Computed values

When Si substituting for Al in AlPO4 (I-4) (1 in 5) is calculated with GGA-PBEsol, the ΔE_sub is 4.4 eV.
When neutral Va_{O} (next to 1 Si) in orthorhombic SnGe2SiO8 (Pmmm) (36-atom cell, from the pure elements) is calculated with GGA-PBE, the defect formation energy is 3.3 eV.
When the rhombohedral GeSnSSe(11-20) surface (R3m) (6.0 Å film) is calculated with HSE06@PBE, the theoretical E_gap is 1.3 eV.
When a two-dimensional crystal of monoclinic ZnPS3 (C2/m) (2 layers) is calculated with rev-vdW-DF2, the ionization potential is 6.2 eV.
When neutral Va_{Mo} in 2H-MoS2 (P6_3/mmc) (24-atom cell) is calculated with PBE+D3(BJ) (remark: doubtful: the moment doesn't fit the electron count, so bands are partly filled on this k-mesh), the theoretical energy gap between occupied and unoccupied states is 0.000 eV.
When monoclinic Al4GeO8 (C2/m) is calculated with GGA-PBE, the minimum distance between any two atoms is 1.760 Å.
When triclinic Al3GaP3As (P1) is calculated with GFN1-xTB (tight binding), the cell volume per atom is 22 Å3/atom.
When the trigonal NiAuSn2(11-20) surface (P-3m1) (4.2 Å film) is calculated with MACE-MPA-0 (machine-learned potential), the surface formation energy is 0.7 J m⁻².
When a two-dimensional crystal of rhombohedral MoW3S8 (R3m) (2 layers) is calculated with PBE+D3(BJ), the cleaving energy is 0.6 J m⁻².
We ran RPBE on the hexagonal SiSn(0001) surface (P-6m2) (14.1 Å film, hydrogen-capped) and found that its electron affinity χ is 3.9 eV.
We ran optB86b-vdW on a sheet of Cd2I3Cl (R-3m) (3 layers) and found that its electron affinity χ is 4.5 eV.
We ran GGA-PBEsol on orthorhombic FeCoB2 (Pmc2_1) and found that its mean density of states in a window of roughly ±0.2 eV centred on E_F is 0.563 states/eV per atom, its spin polarization around the Fermi energy is -63.40 % and its largest atomic spin magnetic moment is 1.165 μ_B.
When monoclinic In3Ga4AlP8 (Pm) is calculated with GGA-PBE, the lattice parameter a is 6.961 Å, the unit-cell edge length b is 4.008 Å and the c-axis lattice parameter is 13.30 Å.
We ran GGA-PBEsol on the rutile HfO2(100) surface (7.2 Å film) and found that its surface formation energy is 1.5 J m⁻².
We ran PBEsol+D3(BJ) on neutral P_{Al} (4-fold site) in rhombohedral Al2NP (R3m) (28-atom cell, from the pure elements) (remark: doubtful: it includes the strain energy of another functional's geometry) and found that its defect formation energy is 1.6 eV.
We ran GGA-PBE on In_{Al} in alpha-Al (12.5% In) and found that its lattice parameter a is 4.150 Å, its average bond length at the dopant site (12 nearest neighbors) is 2.935 Å and its ΔV/V (per-atom volumes) is 8.410 %.
We ran DFT-LDA on the trigonal PbSiGe2(11-20) surface (P3m1) (4.2 Å film) and found that its theoretical E_gap is 0.4 eV.
We ran GGA-PBE on the B20 MnSi(001) surface (9.0 Å film) and found that its magnetization M is 0.8 μB/atom.
When GaP (cubic, F-43m) is measured, the electron affinity is 4 eV. We ran HSE06@PBE on the hexagonal GaP(11-20) surface (7.7 Å film) and found that its electron affinity χ is 3.5 eV.
In the lab, MnCoP (Pnma) shows a volume of 11.64 Å³/atom (diffraction). We ran GGA-PBE on hexagonal MnCoP (P-62m) and found that its cell volume per atom is 11 Å3/atom.
When cubic Na3LiCl4 (Pm-3m) is calculated with PET-OMat-S (machine-learned potential), the compression modulus is 23 GPa.
We ran optB88-vdW on Mg2Zn2Te3Se (R3m) (remark: doubtful: it includes the strain energy of another functional's geometry) and found that its ΔE_f is -0.7 eV atom⁻¹.
When Au_{Cd} (site 3 of 4) in rhombohedral Cd6SSe5 (R3) (1 in 12) is calculated with AM05 (remark: doubtful), the net spin magnetic moment per cell is 0.481 μ_B and the largest atomic spin magnetic moment is 0.105 μ_B.
When neutral Va_{Ag} (site 2 of 3) in monoclinic Ag3Cu5O4 (P2/m) (24-atom cell) is calculated with GGA-PBE, the theoretical largest E_g near the Fermi energy is 0.511 eV and the theoretical energy gap between occupied and unoccupied states is 0.000 eV.
When F_{O} (next to 1 Nb and 1 Ti) in tetragonal Pb2TiNbO6 (P4/mmm) (1 in 18) is calculated with GGA-PBEsol, the lattice parameter a is 3.989 Å, the c-axis lattice parameter is 8.026 Å, the average bond length at the dopant site (2 nearest neighbors) is 2.104 Å and the ΔV/V (per-atom volumes) is 1.057 %.
We ran GGA-PBE on the rhombohedral GaAlNP(11-20) surface (R3m) (3.5 Å film) and found that its electron affinity χ is 3.4 eV.
When the (100) surface of NiPdSi2 (Pmn21) (10.2 Å film) is calculated with AM05 (remark: doubtful: it includes the strain energy of another functional's geometry), the surface formation energy is 1.9 J m⁻².
We ran GGA-PBE on a two-dimensional crystal of GeSe and found that its ionization potential is 4.1 eV.
We ran r²SCAN+D3(BJ) on the (110) surface of LiZnP (F-43m) (10.2 Å film) and found that its ionization potential is 4.2 eV.
When the (11-20) surface of Li2MgSnGe2 (R3m) (9.0 Å film) is calculated with PET-MAD-S 1.6 (machine-learned potential), the surface formation energy is 0.7 J m⁻².
When a sheet of MoSeTe (Pm) (1 layer) is calculated with PBE+D3(BJ), the avg. NN distance r_NN is 2.606 Å, the height difference Δz between the highest and lowest atoms is 3.945 Å, the lattice parameter a is 3.323 Å and the unit-cell edge length b is 6.083 Å.
When the pyrite-type ZnS2(001) surface (6.0 Å film) is calculated with PW91, the ionization potential is 5.3 eV.